[r2SCAN, from the optical spectrum] Zr6CN2 (space group P-31m): ħω_p (Drude) = 3.08 eV
[PBEsol, from the optical spectrum] CrHfSi (space group #62), wavelength: 555, thickness: 200: ħω_p (Drude) = 2.55 eV
[r2SCAN, from the optical spectrum] orthorhombic platinum monosilicide: ħω_p (Drude) = 4.87 eV [experimental value: PtSi (Pnma): plasma energy 3.69 eV (film, IR ellipsometry)]
[r2SCAN, from the optical spectrum] α-moly disilicide: ħω_p (Drude) = 2.31 eV
[r2SCAN, from the optical spectrum] Zr4Co7Ge6 (space group Im-3m): ħω_p (Drude) = 1.33 eV
[r2SCAN+rVV10, from the optical spectrum] In4IrLi3 (space group #139): ħω_p (Drude) = 5.02 eV
[r2SCAN, from the optical spectrum] CaCu3Mn2Ru2O12 (space group Pn-3), wavelength: 633, thickness: 10: ħω_p (Drude) = 1.68 eV
[r2SCAN+rVV10, from the optical spectrum] Pd3Ge4 (space group #166): ħω_p (Drude) = 6.40 eV
[r2SCAN, from the optical spectrum] TaTiN (space group #129): ħω_p (Drude) = 3.75 eV
[r2SCAN, from the optical spectrum] FeB (space group Cmcm): ħω_p (Drude) = 5.47 eV
[r2SCAN, from the optical spectrum] hexagonal Laves phase Co2Mg: ħω_p (Drude) = 6.02 eV
[r2SCAN+rVV10, from the optical spectrum] Pb3Sb8 (space group #166): ħω_p (Drude) = 2.21 eV
[r2SCAN, from the optical spectrum] Ga2Sb2Te5 (space group #164): ħω_p (Drude) = 3.19 eV
[r2SCAN, from the optical spectrum] Au3Ta (space group #129): ħω_p (Drude) = 5.86 eV
[r2SCAN, from the optical spectrum] Heusler MnPd2Ge: ħω_p (Drude) = 6.42 eV
[r2SCAN+rVV10, from the optical spectrum] La4SnTe3 (space group I4/mmm): ħω_p (Drude) = 3.56 eV